Simulation summary

| Formula | Symmetry | Case | experiment | Functional | Remark | Result |
|---|---|---|---|---|---|---|
| LiIr | P-6m2 | - | volume = 13.36 Å³/atom (diffraction) | SevenNet-l3i5 (machine-learned potential) | - | volume 13.6 Å³ per atom |
| gallium(II) sulfide | - | nanosheet | - | GGA-PBE | - | electron affinity 3.55 eV |
| (11-20) In2CTe surface | R3m | 7.9 Å film | - | PET-MAD-S 1.6 (machine-learned potential) | - | surface energy 0.55 J/m² |
| (100) ordered Cs0.5Li0.5Br surface | P4/nmm | 15.7 Å film | - | SCAN | doubtful: it includes the strain energy of another functional's geometry | surface energy 0.19 J/m² |
| SnGeO4 | Cmmm | - | - | SevenNet-l3i5+D3(BJ) (machine-learned potential) | - | bulk modulus 202 GPa |
| lithium iron arsenide | - | (100) surface slab, about 8 Å thick | - | LDA | - | net moment 0.47 μB per atom |
| ordered Sc0.75Al0.25N | Cmmm | sulfur dopant on a nitrogen site (SN) (next to 1 Al and 5 Sc), 1 in 16 | - | AM05 | doubtful: it includes the strain energy of another functional's geometry | substitution energy 1.68 eV |
| ordered MoS0.75Te1.25 | Pm | nanosheet, 2 layers | - | LDA | doubtful | work function 5.17 eV |
| HfZrTi2N4 | I-4m2 | - | - | PW91 | - | density of states within about 0.4 eV of the Fermi level 0.403 states/eV per atom |
| AgCo3 | Pm-3m | - | - | EAM (force field) | - | volume 12.9 Å³ per atom |
| 1T-hafnium disulfide | - | nanosheet, 3 layers | - | GGA-PBEsol | - | ionization potential 6.44 eV |
| graphite (carbon) | P6_3/mmc | neutral lattice vacancy (VC) (site 2 of 2), 36-atom cell | - | GGA-PBE | doubtful: the moment doesn't fit the electron count, so bands are partly filled on this k-mesh | net spin moment of the cell 1.561 μB; largest spin moment on one atom 0.160 μB |
| Ta3WMo2 | Amm2 | - | - | r²SCAN | - | density of states within about 0.4 eV of the Fermi level 0.673 states/eV per atom; energy of mixing from W2Mo and Ta2Mo in the Fmmm structure -33.15 meV/atom |
| Hf3ZrN4 | Pm-3m | - | - | GGA-PBEsol | - | lattice constant a 4.506 Å; density 12.39 g/cm³; mean distance to the nearest neighbour 2.253 Å; mean distance from Zr to its 6 nearest neighbours 2.253 Å |
| Ag4LiZn3 | Im-3m | - | - | r²SCAN | - | volume 15.4 Å³ per atom |
| ZrSnSSe3 | P3m1 | Al substituting for Sn, 1 in 4 | - | rev-vdW-DF2 | - | substitution energy -0.66 eV |
| SrCaBr4 | R-3m | - | - | GGA-PBE | - | volume 32.6 Å³ per atom |
| In2MnFeO6 | P-6m2 | Sn substituting for In, 25% Sn | - | GGA-PBE | not the ground state | density of states within about 0.4 eV of the Fermi level 0.258 states/eV per atom; spin polarisation near the Fermi level -41.81 %; net spin moment of the cell 16.93 μB; largest spin moment on one atom 3.620 μB |
| (001) Fe3Co2 surface | I4/mmm | 7.0 Å film | - | GGA-PBEsol | - | work function 4.09 eV |
| Bi3AlO6 | R3 | tin dopant on a bismuth site (SnBi) (site 3 of 3), 1 in 9 | - | GGA-PBE | - | substitution energy 0.34 eV |
| orthorhombic ZnGeN2 | Pna21 | (010) surface, 6.4 Å film | - | GGA-PBEsol | - | electron affinity 4.38 eV |
| (010) CoNiB2 surface | Amm2 | 4.3 Å film | - | SevenNet-l3i5 (machine-learned potential) | - | surface energy 2.56 J/m² |
| NiCuAl | P3m1 | - | - | GGA-PBEsol | - | volume 12.0 Å³ per atom |
| Pb2SnS2Se | P3m1 | neutral lead self-interstitial (Pb_i), 24-atom cell | - | RPBE | - | calculated gap between filled and empty levels 0.000 eV |